DFT results

[BLYP] TaNbO5 (space group Pmc21, No. 26), Hf on the Ta site, 1 out of 4: calculated widest band gap in the vicinity of the Fermi level = 2.566 eV, calculated E_LUMO − E_HOMO = 0.000 eV
[DFT-LDA] TiO2-II, (001) surface plane, thickness t = 7.3 Å: ionization energy = 7.0 eV [experiment: TiO2 (P42/mnm): ionisation energy 7.36 eV (single crystal, (001) face, photoelectron spectroscopy)]
[WC] Ga2AlN3 (space group Cmc21, No. 36), neutral N vacancy defect (site 2 of 3), simulation box of 24 atoms (remark: doubtful): net spin magnetization integrated over the cell = 0.073 Bohr magnetons, largest atomic spin magnetic moment = 0.019 Bohr magnetons
[DFT (PBEsol)] LuYO2F2 (space group R3m, No. 160), Cl on the F site (next to 3 F, 1 Lu, 3 O and 3 Y), 1 out of 8: cell parameter a = 3.692 Å, length of lattice vector c = 21.46 Å, ⟨d⟩ from the doped site to its 10 NNs = 2.863 Å, volumetric strain based on volume per atom = 11.90 %